hybrid DFT (HSE06) gives YAl3B2N6 (space group P3m1) (on the lattice of InAl3B2N6) a computed band gap Eg of 3.52 eV.
AM05 predicts that vanadium dioxide (space group Fm-3m, No. 225) has a computed band gap Eg of 0.00 eV. Experimentally, VO2 (monoclinic) has a band gap of 0.7 eV (semiconducting phase below 67 C).
PW91 gives GeSi5N8 (space group Pm, No. 6) a computed band gap Eg of 3.95 eV.
DFT-PBEsol predicts that Co8NbTaTi2 (space group R3m, No. 160) has a computed band gap Eg of 0.00 eV.
r²SCAN+rVV10 gives SbB5P6 (space group Amm2, No. 38) (fixed AlB5P6 cell) a computed band gap Eg of 0.00 eV.
SCAN predicts that Li2TaNbO6 (space group P4/m) has a computed band gap Eg of 2.39 eV.
hybrid DFT (HSE06) predicts that LiCs2SbBr6 (space group P4/mmm, No. 123) has a computed band gap Eg of 0.34 eV.
DFT (LDA) predicts that PtRbCsCl3Br3 (space group R3m, No. 160) has a computed band gap Eg of 1.05 eV.
PBE+SOC predicts that Ag3Li3Sn2 (space group Pmm2) has a computed band gap Eg of 0.00 eV.
hybrid DFT (HSE06) predicts that ZrSSe (space group P3m1, No. 156) has a computed band gap Eg of 1.10 eV. Measurements on ZrSSe (alloy, P-3m1) find a band gap of 1.32 eV (optical absorption).
GW (G0W0@PBE) gives GaInO3 (space group R3c) a computed band gap Eg of 3.09 eV. As measured, GaInO3 (β-Ga2O3 type, C2/m) has a band gap of 3.3 eV (approximate).
DFT (r2SCAN) gives silver indium selenide (space group P4/nmm, No. 129) a computed band gap Eg of 0.00 eV. In the lab, AgInSe2 (I-42d) shows a band gap of 1.18 eV.
DFT-PBE predicts that GeSb2SeTe3 (space group R3m, No. 160) has a computed band gap Eg of 0.00 eV.
DFT (r2SCAN) predicts that AlGa3As3Sb (space group Cm, No. 8) (-0.8% [001] uniaxial strain) has a computed band gap Eg of 0.86 eV.
DFT-PBE gives In3ScO6 (space group R32, No. 155) (ordered R32 structure with 50% unlike-atom pairs) a computed band gap Eg of 1.84 eV.
DFT-PBE predicts that a two-dimensional crystal of vanadium ditelluride (uniaxial strain of +0.75% in the sheet plane, transverse to the shortest primitive vector) has a computed band gap Eg of 0.00 eV.
DFT (r2SCAN) predicts that CuNb (space group R-3m, No. 166) has a computed band gap Eg of 0.00 eV.
DFT (r2SCAN) predicts that Al2ScLaO6 (space group I-42m, No. 121) has a computed band gap Eg of 3.50 eV.
DFT (LDA) predicts that cadmium sulphate (space group Cmcm, No. 63) (fixed NiSO4 cell) has a computed band gap Eg of 3.92 eV.
PBEsol+U predicts that VTa3O10 (space group Amm2, No. 38) ([001]–[100] shear strain: +4.5%) has a computed band gap Eg of 2.07 eV.
hybrid DFT (HSE06) gives ZrSnS4 (space group P2/m) (+1% uniaxial strain along [001]) a computed band gap Eg of 0.41 eV.
DFT (r2SCAN) predicts that Hf3ZrO8 (space group P-4m2) has a computed band gap Eg of 4.95 eV.
DFT (r2SCAN) predicts that BaPb3 (space group R-3m) (-1.5% biaxial strain in the (0001) plane) has a computed band gap Eg of 0.00 eV. Experimentally, unstrained BaPb3 (R-3m) has a band gap of 0 eV (a metal, no gap).
DFT-PBE predicts that ZrHfCo4Si4 (space group C2/m, No. 12) (uniaxially strained by -3% along [100], zero transverse strain) has a computed band gap Eg of 0.00 eV.